{"formula": "CaF2-type cobalt disilicide", "case": "substitutional Sn on the Si site, 1 in every 16 substituted", "xc": "r²SCAN", "N(E) within ~0.4 eV of EF [states/eV per atom]": 0.336}
{"formula": "zircon thorium orthogermanate", "case": "(100)-oriented surface, 10.9 Å thin film", "xc": "HSE06+D3(BJ)", "E_vac − E_CBM [eV]": 2.67}
{"formula": "MgTa2O6", "sg": "Amm2", "xc": "PBEsol", "G_Hill [GPa]": 17.15, "isotropic Young's modulus in the Voigt–Reuss–Hill (VRH) scheme [GPa]": 46.98, "Γ-point frequency of the computational cell's topmost phonon branch [cm-1]": 966.0, "ν_VRH": 0.370, "longitudinal sound velocity vl (polycrystalline) [km s⁻¹]": 3.998, "polycrystalline transverse sound velocity [km s⁻¹]": 1.816}
{"formula": "monoclinic Al2B3N5", "sg": "C2", "case": "(100)-oriented surface, 6.3 Å thin film", "xc": "PBEsol", "E_vac − E_VBM [eV]": 5.77}
{"formula": "orthorhombic GeS", "sg": "Pnma", "case": "sheet, 2 layers", "xc": "PBE", "theoretical VBM–CBM gap [eV]": 1.44, "observed": "GeS (Pnma): band gap = 1.6 eV (nanostructure, 60 layers, absorption edge)"}
{"formula": "orthorhombic germanium monoselenide", "xc": "GLLB-SC", "theoretical VBM–CBM gap [eV]": 1.25, "observed": "band gap = 1.14 eV (orthorhombic, single crystal)"}
{"formula": "BiSbI6", "sg": "R3", "case": "sheet, 2 layers", "xc": "PBE+D3(BJ)", "E_vac − E_CBM [eV]": 3.92}
{"formula": "Ge2Sb4SeTe7", "sg": "P1", "case": "Bi substituting for Sb (site 3 of 4), 1 in 8", "xc": "r2SCAN+rVV10", "unit-cell edge length a [Å]": 4.223, "length of lattice vector b [Å]": 7.303, "c [Å]": 14.16, "mean dopant–neighbour distance over the 6 closest atoms [Å]": 3.099, "volume change per atom [%]": 0.633}
{"formula": "Ti3HfCN3", "sg": "R3m", "case": "Mo substituting for Ti (site 1 of 3), under +4.5% of biaxial strain in the (0001) plane, 1 in 12", "xc": "PBEsol", "unit-cell edge length a [Å]": 3.188, "c [Å]": 28.93, "mean dopant–neighbour distance over the 6 closest atoms [Å]": 2.223, "volume change per atom [%]": 0.041}
{"formula": "rhombohedral chromium trifluoride", "sg": "R-3c", "case": "substitutional Zn on the Cr site, 25% Zn doping", "xc": "PBEsol", "total magnetization of the cell [μ_B]": 8, "maximum local spin moment [μ_B]": 2.632}
{"formula": "monoclinic ordered Sn0.125Ge0.875", "sg": "Cm", "case": "substitutional Si on the Ge site (site 7 of 7), 1 in every 28 substituted", "xc": "PBEsol", "unit-cell edge length a [Å]": 15.15, "length of lattice vector b [Å]": 4.083, "c [Å]": 7.085, "mean dopant–neighbour distance over the 4 closest atoms [Å]": 2.445, "volume change per atom [%]": -0.492}
{"formula": "InBr3", "sg": "C2/m", "case": "sheet, 2 layers", "xc": "LDA", "E_vac − E_CBM [eV]": 4.43}
{"formula": "rhombohedral sodium ferrite", "sg": "R-3m", "case": "(11-20)-oriented surface, 8.6 Å thin film", "xc": "r²SCAN", "N(E) within ~0.2 eV of EF [states/eV per atom]": 0.410, "spin polarization near EF [%]": 92.89, "maximum local spin moment [μ_B]": 3.605}
{"formula": "orthorhombic Mg3Zn4S3Se4", "sg": "Imm2", "xc": "PBEsol", "unit-cell edge length a [Å]": 3.987, "length of lattice vector b [Å]": 3.987, "c [Å]": 39.57}
{"formula": "monoclinic Pt3NiSi4", "sg": "P2_1/m", "case": "(010)-oriented surface, 5.3 Å thin film", "xc": "SevenNet-0 (machine-learned potential)", "surface energy [J/m^2]": 0.94}
{"formula": "orthorhombic VW2NbS8", "sg": "Pmm2", "case": "neutral S vacancy defect (site 4 of 4), supercell size: 24 atoms, reference: pure elements", "xc": "PBE+D3(BJ)", "defect formation energy [eV]": 2.11}
{"formula": "rhombohedral Li2TaNbO6", "sg": "R3", "case": "substitutional Ti on the Nb site, 1 in every 4 substituted", "xc": "PBEsol", "theoretical largest eigenvalue gap in the neighborhood of the Fermi level [eV]": 3.333, "theoretical HOMO-LUMO energy gap ΔEHL [eV]": 0.000}
{"formula": "gamma-GaSe", "sg": "R3m", "case": "sheet, 3 layers", "xc": "r2SCAN+D3(BJ)", "mean distance to the closest neighbouring atom [Å]": 2.444, "vertical distance between the top and bottom atoms [Å]": 20.84, "mean interlayer spacing ⟨d⟩ [Å]": 8.044}
{"formula": "orthorhombic In2Al3PAs4", "sg": "Imm2", "case": "(010)-oriented surface, 8.2 Å thin film", "xc": "PBEsol", "surface energy [J/m^2]": 0.72}
{"formula": "orthorhombic antimony(III) selenide", "sg": "Pnma", "case": "2D sheet, number of layers: 2", "xc": "r2SCAN+rVV10", "E_vac − E_CBM [eV]": 4.22, "observed": "Sb2Se3 (Pnma): electron affinity = 4.15 eV"}
{"formula": "PdCrSb2", "case": "slab model of the (10-10) surface, approximately 7 Å thick", "xc": "PBEsol", "unit-cell edge length a [Å]": 4.088, "length of lattice vector b [Å]": 5.518, "mean distance to the closest neighbouring atom [Å]": 2.672, "vertical distance between the top and bottom atoms [Å]": 5.685}
{"formula": "rhombohedral GaScO3", "sg": "R-3", "xc": "PBEsol", "mean atomic volume [A^3/atom]": 10.6}
{"formula": "monoclinic AgAu4In5", "sg": "Pm", "xc": "r²SCAN", "N(E) within ~0.4 eV of EF [states/eV per atom]": 0.315}
{"formula": "rock-salt LaSe", "sg": "Fm-3m", "case": "(001) surface, 18.3 Å film", "xc": "BLYP", "WF [eV]": 1.93}
{"formula": "PtPdSi2", "sg": "Pmn21", "case": "(010) surface, 16.7 Å film", "xc": "RPBE", "WF [eV]": 4.77}
{"formula": "3C-aluminium nitride", "xc": "CHGNet 0.3.0 (machine-learned potential)", "mean atomic volume [A^3/atom]": 10.6, "observed": "AlN (P63mc): volume = 10.43 Å³/atom (diffraction)"}
{"formula": "orthorhombic ordered GaAs0.8Sb0.2", "sg": "Imm2", "case": "(100)-oriented surface, 8.2 Å thin film", "xc": "PBEsol", "surface energy [J/m^2]": 0.64}
{"formula": "rhombohedral TiNbCN", "sg": "R3m", "xc": "PBEsol", "mean atomic volume [A^3/atom]": 10.2}
{"formula": "V4Fe4BiAs3", "sg": "P-43m", "xc": "PBEsol", "mean atomic volume [A^3/atom]": 14.2}
{"formula": "tetragonal W2NiCuAl4", "sg": "P4/mmm", "case": "substitutional Nb on the W site (next to 8 Al and 4 Cu), 25% Nb doping", "xc": "PBE", "N(E) within ~0.4 eV of EF [states/eV per atom]": 0.737}
{"formula": "orthorhombic InGa2P3", "sg": "Imm2", "case": "(010)-oriented surface, 5.9 Å thin film", "xc": "PBEsol", "surface energy [J/m^2]": 0.86}
{"formula": "monoclinic Pb4SO3", "sg": "Pm", "xc": "r²SCAN", "remark": "doubtful: it includes the strain energy of another functional's geometry", "formation energy from the elements [eV atom⁻¹]": -0.94}